Q: What does rev-vdW-DF2 give for C3Ge3Pb2Si4 [P3m1]?
A: The volume is 17.9 A^3/atom.

Q: What does SCAN give for CuPt [P-6m2]?
A: The volume is 13.2 A^3/atom.

Q: What does PBEsol+D3 give for famatinite AlAs4Ga3?
A: The volume is 22.8 A^3/atom.

Experimentally, unstrained WN (P-6m2) has a volume of 10.23 Å³/atom (diffraction).
Q: What does GGA-PBE give for delta-WN [P-6m2] (+2% biaxial strain in the (0001) plane)?
A: The volume is 10.6 A^3/atom.

As measured, unstrained Ga (Cmce) has a volume of 19.59 Å³/atom (diffraction).
Task: estimate the BLYP result for Ga [Cmce] (-3% biaxial strain in the (001) plane).
Answer: volume 21.8 A^3/atom

Q: What does EAM (force field) give for Fe8Ni3Pt [P-3m1] (-1.5% [0001] uniaxial strain)?
A: The volume is 11.6 A^3/atom.

Q: What does PET-OMat-S (machine-learned potential) give for FePtNi2 [Pmma] (+1.2% uniaxial strain along [100])?
A: The volume is 12.5 A^3/atom.

Task: estimate the PET-OMat-S (machine-learned potential) result for Co3Fe5 [Cmm2] (at 12 GPa).
Answer: volume 10.2 A^3/atom

Task: estimate the GGA-PBEsol result for Co3RuSi4 [R3].
Answer: volume 11.2 A^3/atom

Task: estimate the GGA-PBE result for HfSe4Zr [P-4m2].
Answer: volume 24.2 A^3/atom

Q: What does GGA-PBE give for zinc-blende GeSn?
A: The volume is 30.5 A^3/atom.

Q: What does PET-MAD-S 1.6 (machine-learned potential) give for Cu4ScY3 [Im-3m] (-1.5% (001) biaxial strain)?
A: The volume is 19.5 A^3/atom.

As measured, Cu (Fm-3m) has a volume of 11.81 Å³/atom (diffraction).
Task: estimate the r²SCAN result for copper (Cu) [Fm-3m].
Answer: volume 11.5 A^3/atom

Task: estimate the GGA-PBEsol result for AlGaIn2O6 [Cm].
Answer: volume 11.2 A^3/atom

Q: What does DFT-LDA give for ZrTiSe2Te2 [P2/m] (-2.4% biaxial strain in the (001) plane)?
A: The volume is 23.9 A^3/atom.

Task: estimate the PET-OMAD-S (machine-learned potential) result for Ca6Cl6PSb [P4/mmm].
Answer: volume 27.2 A^3/atom

Q: What does SevenNet-l3i5 (machine-learned potential) give for Mn2O6TiZr [R3]?
A: The volume is 12.0 A^3/atom.

Q: What does GGA-PBEsol give for AlAs3Ni4 [P-6m2] (-1% [0001] uniaxial strain)?
A: The volume is 13.7 A^3/atom.

In the lab, unstrained BN (F-43m) shows a volume of 5.91 Å³/atom (diffraction).
Task: estimate the PBE+D4 result for BN [F-43m] (-1% biaxial strain in the (001) plane).
Answer: volume 5.8 A^3/atom

Task: estimate the PET-OMat-S (machine-learned potential) result for CHf3N3V [I4mm] (-0.5% (001) biaxial strain).
Answer: volume 11.3 A^3/atom

Q: What does PET-MAD-S 1.6 (machine-learned potential) give for La4O3S3 [P2/m] (at 3 gigapascals)?
A: The volume is 20.9 A^3/atom.

Experimentally, Bi2GeTe4 (R-3m) has a volume of 29.61 Å³/atom (diffraction).
Q: What does PET-MAD-S 1.6 (machine-learned potential) give for Bi2GeTe4 [I-4m2]?
A: The volume is 33.7 A^3/atom.

Q: What does SevenNet-0 (machine-learned potential) give for N6Nb5Ta [Cm]?
A: The volume is 11.1 A^3/atom.

Task: estimate the GGA-PBE result for Sc2AsPO8 [I-4m2] (+3% uniaxial strain along [100]).
Answer: volume 11.7 A^3/atom